Al3Pt5 (Pbam, orthorhombic) / PBEsol / cell parameter a 5.411 Å / unit-cell parameter b 10.76 Å / lattice parameter c 3.954 Å / density ρ 15.24 g/cm³ / average nearest-neighbour interatomic distance 2.575 Å / minimum first-shell distance around Pt 2.536 Å; vs experimental value: a = 5.417, b = 10.704, c = 3.956 Å (Ge3Rh5 type, powder XRD with LaB6 standard, on the paper's own axes), density = 15.342 g/cm³ (X-ray)
Nb4MnAs (P4/mcc) / PBE / cell parameter a 6.243 Å / lattice parameter c 5.209 Å
Sn4Ge3 (C2/m, monoclinic), at 6 GPa / PBE / cell parameter a 13.00 Å / unit-cell parameter b 4.223 Å / lattice parameter c 6.679 Å / density ρ 7.113 g/cm³ / average nearest-neighbour interatomic distance 2.825 Å / minimum first-shell distance around Ge 2.724 Å
TiZr2GeO8 (Cm, monoclinic), at 20 GPa / r2SCAN / cell parameter a 12.31 Å / unit-cell parameter b 3.704 Å / lattice parameter c 6.567 Å / density ρ 5.030 g/cm³ / average nearest-neighbour interatomic distance 1.849 Å / minimum first-shell distance around O 1.744 Å
AlScLa2O6 (P4/mmm, tetragonal), at 3 GPa / PBEsol / cell parameter a 3.908 Å / lattice parameter c 7.686 Å / density ρ 6.306 g/cm³ / average nearest-neighbour interatomic distance 2.058 Å
ZrHf3C4 (Cmmm, orthorhombic), +1.5% uniaxial strain along [100] / PBEsol / cell parameter a 6.635 Å / unit-cell parameter b 9.220 Å / lattice parameter c 3.256 Å / density ρ 11.25 g/cm³ / average nearest-neighbour interatomic distance 2.302 Å / minimum first-shell distance around Hf 2.294 Å
Ca4NSbBr2 (I-4m2, tetragonal) / PBEsol / cell parameter a 5.803 Å / lattice parameter c 12.33 Å / density ρ 3.648 g/cm³ / average nearest-neighbour interatomic distance 2.692 Å / minimum first-shell distance around Br 2.902 Å / distance from bromine to the furthest atom in its first coordination sphere 3.156 Å
PtTa3Si4 (Pm, monoclinic), +2% biaxial strain in the (001) plane / PBEsol / cell parameter a 5.139 Å / unit-cell parameter b 3.956 Å / lattice parameter c 6.088 Å / density ρ 11.57 g/cm³ / average nearest-neighbour interatomic distance 2.493 Å / minimum first-shell distance around Pt 2.409 Å
perovskite potassium magnesium trifluoride (Pm-3m, cubic) / PBEsol / cell parameter a 3.985 Å / density ρ 3.160 g/cm³ / average nearest-neighbour interatomic distance 2.157 Å / minimum first-shell distance around K 2.818 Å / distance from potassium to the furthest atom in its first coordination sphere 2.818 Å; vs experimental value: a = 3.989 Å (cubic perovskite), density = 3.2 g/cm³
SnRuSr2O6 (P4/mmm, tetragonal) / r2SCAN / cell parameter a 5.683 Å / lattice parameter c 3.989 Å / density ρ 6.330 g/cm³ / average nearest-neighbour interatomic distance 2.158 Å
Zr3CN (R-3, rhombohedral), +0.8% uniaxial strain along [0001] / r2SCAN / cell parameter a 5.686 Å / lattice parameter c 16.10 Å / density ρ 6.623 g/cm³ / average nearest-neighbour interatomic distance 2.294 Å / minimum first-shell distance around N 2.293 Å / distance from nitrogen to the furthest atom in its first coordination sphere 2.328 Å
pyrite-type SnO2 (Pa-3), at 8 GPa / PBE / cell parameter a 5.093 Å / density ρ 7.579 g/cm³ / average nearest-neighbour interatomic distance 2.080 Å / minimum first-shell distance around O 2.080 Å / distance from oxygen to the furthest atom in its first coordination sphere 2.080 Å / (V − V_0)/V_0 -3.677 %; vs experimental value: SnO2 (tetragonal, P42/mnm) at ambient pressure: density = 6.85 g/cm³ (298 K)
GaInAg2Te4 (Ama2, orthorhombic), -2% biaxial strain in the (001) plane / PBE / cell parameter a 8.962 Å / unit-cell parameter b 8.935 Å / lattice parameter c 13.26 Å / density ρ 5.696 g/cm³ / average nearest-neighbour interatomic distance 2.719 Å / minimum first-shell distance around Te 2.683 Å
KGaF4 (I-4m2) / r2SCAN / cell parameter a 7.360 Å / lattice parameter c 3.456 Å / density ρ 3.279 g/cm³ / average nearest-neighbour interatomic distance 1.950 Å
La2Co9Al16 (Immm) / PBE / cell parameter a 4.015 Å / unit-cell parameter b 10.99 Å / lattice parameter c 18.19 Å
CeNO4 (Cmcm, orthorhombic), +3% uniaxial strain along [100] / PBE / cell parameter a 5.444 Å / unit-cell parameter b 9.029 Å / lattice parameter c 8.443 Å / density ρ 3.491 g/cm³ / average nearest-neighbour interatomic distance 1.566 Å / minimum first-shell distance around N 1.290 Å
SbNbTe4, 2D sheet, +1% uniaxial strain in its plane, at right angles to a shortest lattice vector / PBEsol / cell parameter a 3.665 Å / unit-cell parameter b 6.236 Å / average nearest-neighbour interatomic distance 2.861 Å / separation of the outermost nuclei along the surface normal 4.736 Å / minimum first-shell distance around Sb 2.929 Å / distance from antimony to the furthest atom in its first coordination sphere 3.290 Å
Co13Mn6Tm5C6 (P6/mmm, hexagonal) / PBE / cell parameter a 5.011 Å / lattice parameter c 16.30 Å
2H-copper indium oxide (P6_3/mmc, hexagonal), +1.6% biaxial strain in the (11-20) plane / PBEsol / cell parameter a 3.337 Å / lattice parameter c 11.72 Å / density ρ 6.281 g/cm³ / average nearest-neighbour interatomic distance 1.931 Å / minimum first-shell distance around In 2.190 Å / distance from indium to the furthest atom in its first coordination sphere 2.217 Å
InAuTe2 (P3m1, trigonal) / PBE / cell parameter a 4.622 Å / lattice parameter c 7.524 Å / density ρ 6.764 g/cm³ / average nearest-neighbour interatomic distance 2.788 Å
CaKCO3F (P-6m2, hexagonal), -1% biaxial strain in the (0001) plane / r2SCAN / cell parameter a 5.035 Å / lattice parameter c 4.490 Å / density ρ 2.665 g/cm³ / average nearest-neighbour interatomic distance 1.773 Å / minimum first-shell distance around K 2.767 Å / distance from potassium to the furthest atom in its first coordination sphere 2.907 Å; vs experimental value: unstrained CaKCO3F (P-6m2): a = 5.097, c = 4.455 Å
MoW2O9 (Cmmm, orthorhombic), +1% uniaxial strain along [010] / PBEsol / cell parameter a 7.392 Å / unit-cell parameter b 12.93 Å / lattice parameter c 3.801 Å / density ρ 5.557 g/cm³ / average nearest-neighbour interatomic distance 1.903 Å / minimum first-shell distance around O 1.900 Å
GaBP2 (P3m1), -0.5% biaxial strain in the (0001) plane / PBEsol / cell parameter a 3.474 Å / lattice parameter c 5.922 Å / density ρ 3.822 g/cm³ / average nearest-neighbour interatomic distance 2.072 Å / minimum first-shell distance around B 1.975 Å / distance from boron to the furthest atom in its first coordination sphere 2.095 Å
ThCr2Si2-type Pd2SrSb2, +0.75% biaxial strain in the (001) plane / PBEsol / cell parameter a 4.648 Å / lattice parameter c 10.80 Å / density ρ 7.742 g/cm³ / average nearest-neighbour interatomic distance 2.829 Å / minimum first-shell distance around Sr 3.563 Å / distance from strontium to the furthest atom in its first coordination sphere 3.964 Å; vs experimental value: unstrained Pd2SrSb2 (high-temperature form, ThCr2Si2 type, I4/mmm): a = 4.588, c = 10.737 Å
ZrHfCo4Si4 (Cmmm, orthorhombic), at 2.5 GPa / PBE / cell parameter a 5.267 Å / unit-cell parameter b 9.625 Å / lattice parameter c 5.266 Å / density ρ 7.685 g/cm³ / average nearest-neighbour interatomic distance 2.366 Å / minimum first-shell distance around Zr 2.879 Å
SiO2 (P6222), +2% biaxial strain in the (11-20) plane / r2SCAN / cell parameter a 5.113 Å / lattice parameter c 5.655 Å / density ρ 2.387 g/cm³ / average nearest-neighbour interatomic distance 1.616 Å / minimum first-shell distance around Si 1.612 Å / distance from silicon to the furthest atom in its first coordination sphere 1.620 Å; vs experimental value: unstrained SiO2 (β-quartz, P6222): a = 5.01, c = 5.446 Å, density = 2.53 g/cm³ (high-temperature phase)
Pb3SSe2 (I4/mmm, tetragonal) / PBEsol / cell parameter a 4.271 Å / lattice parameter c 18.10 Å / density ρ 8.162 g/cm³ / average nearest-neighbour interatomic distance 2.985 Å
Zr3TiO8 (I-42m), +2% biaxial strain in the (001) plane / PBE / cell parameter a 5.171 Å / lattice parameter c 10.43 Å / density ρ 5.351 g/cm³ / average nearest-neighbour interatomic distance 2.009 Å / minimum first-shell distance around O 1.870 Å / distance from oxygen to the furthest atom in its first coordination sphere 2.230 Å
In6Se7 (P2_1/m, monoclinic) / r2SCAN / cell parameter a 9.530 Å / unit-cell parameter b 4.096 Å / lattice parameter c 17.92 Å / density ρ 6.005 g/cm³ / average nearest-neighbour interatomic distance 2.727 Å / conventional unit cell angle β 100.9 deg; vs experimental value: a = 9.433, b = 4.068 Å (300 K, powder X-ray diffraction, on the paper's own axes)
ZnMgO2 (P3m1, trigonal), -3.6% biaxial strain in the (0001) plane / PBEsol / cell parameter a 3.114 Å / lattice parameter c 16.20 Å / density ρ 4.455 g/cm³ / average nearest-neighbour interatomic distance 1.945 Å / minimum first-shell distance around Zn 1.949 Å / distance from zinc to the furthest atom in its first coordination sphere 1.958 Å
BaCdAs2O7 (P-1) / PBEsol / cell parameter a 5.822 Å / unit-cell parameter b 7.325 Å / lattice parameter c 7.725 Å / density ρ 5.292 g/cm³ / average nearest-neighbour interatomic distance 1.841 Å / minimum first-shell distance around As 1.688 Å; vs experimental value: a = 5.811, b = 7.295, c = 7.72 Å (single crystal, single-crystal X-ray diffraction, on the paper's own axes)
In6AlBN2P6 (Imm2), +0.75% uniaxial strain along [010] / PBE / cell parameter a 7.725 Å / unit-cell parameter b 7.868 Å / lattice parameter c 11.02 Å / density ρ 4.665 g/cm³ / average nearest-neighbour interatomic distance 2.182 Å / minimum first-shell distance around N 2.200 Å